DFT results

## InGa3Se3S (No. 156), under 3 GPa
r2SCAN+D3(BJ) results
V/N: 23.0 A^3/atom

## Nd2MnO4 (No. 69), lattice parameters set to Nd2CoO4 values
GGA-PBEsol results
electronic DOS in a window of about ±0.4 eV centered on the Fermi energy: 1.639 states/eV per atom

## Na4ZrCO6 (No. 5)
mBJ results
calculated direct band gap: 6.088 eV

## PtGe2 (I4/mmm)
AM05 results
remark: doubtful: it includes the strain energy of another functional's geometry
structural energy difference relative to the Pnnm form: 362.1 meV/atom

## Mn2OF3 (No. 74)
PBE+U results
V/N: 12.5 A^3/atom

## Sn (No. 194)
GFN1-xTB (tight binding) results
total energy with respect to the diamond structure: 22.17 meV/atom

## NbZr2O6 (No. 71), -0.8% (001) biaxial strain
GGA-PBE results
V/N: 10.8 A^3/atom

## SnGeO2 (No. 129)
MACE-MPA-0 (machine-learned potential) results
remark: doubtful: it includes the strain energy of another functional's geometry
formation energy from the elements: -1.24 eV per atom

## Ir3RhAl4 (No. 229)
GGA-PBE results
V/N: 13.7 A^3/atom

## Cd3Hg2Se5 (I-4m2), -2.4% biaxial strain in the (110) plane
GGA-PBEsol results
V/N: 28.1 A^3/atom

## RuAl (No. 198)
MS2 results
electronic DOS in a window of about ±0.2 eV centered on the Fermi energy: 0.731 states/eV per atom

## Ge3Si3N8 (No. 174), +2.4% (0001) biaxial strain
GGA-PBE results
unit cell dimension a: 8.075 Å
length of lattice vector c: 2.989 Å
volumetric mass density: 4.075 g cm⁻³
⟨d_NN⟩: 1.797 Å
smallest first-neighbour distance of nitrogen: 1.771 Å
longest center-to-vertex distance in the N coordination polyhedron: 1.905 Å

## YScNb2O8 (No. 3), +1.5% (001) biaxial strain, out-of-plane dimension fixed
MACE-MPA-0 (machine-learned potential) results
elastic strain energy: 5.389 meV/atom
average in-plane stress (tensile positive): 4.442 GPa

## LaAg2In (No. 225), +2.25% (110) biaxial strain, out-of-plane dimension fixed
MACE-MPA-0 (machine-learned potential) results
elastic strain energy: 9.251 meV/atom
average in-plane stress (tensile positive): 2.557 GPa

## rock-salt NaBr, under 6 GPa
GW (G0W0 from LDA) results
calculated bandgap energy: 7.16 eV
expt.: NaBr (Fm-3m) at ambient pressure: band gap 7.1 eV

## BaSrBi4O12 (P2/m)
GGA-PBE results
remark: doubtful
direction-averaged hole mass m_h (harmonic mean): 4.870 mₑ

## TiHf2NbO8 (No. 65), +2.4% (001) biaxial strain
MACE-MPA-0 (machine-learned potential) results
V/N: 12.6 A^3/atom

## Sn4SSeTe2 (No. 10), +1.5% (001) biaxial strain
PET-OMAD-S (machine-learned potential) results
V/N: 28.2 A^3/atom

## TlInTe5 (C2)
MACE-MPA-0 (machine-learned potential) results
V/N: 36.2 A^3/atom

## Eu2SeTe (No. 123)
PET-OMat-S (machine-learned potential) results
V/N: 32.2 A^3/atom

## Pb2ZrSnO6 (No. 8), +2.4% (001) biaxial strain, out-of-plane dimension fixed
LAK results
m_e*: 0.38 mₑ

## TiAl (Pm-3m), on the lattice of ScAl
PBEsol+U results
calculated bandgap energy: 0.00 eV
expt.: unstrained TiAl (phase not stated): band gap 0 eV (metallic, no gap)

## WSSe, sheet
DFT-LDA results
calculated bandgap energy: 1.83 eV

## Rb2NiTe2 (No. 71), +2% [010] uniaxial strain
MACE-MPA-0 (machine-learned potential) results
V/N: 35.2 A^3/atom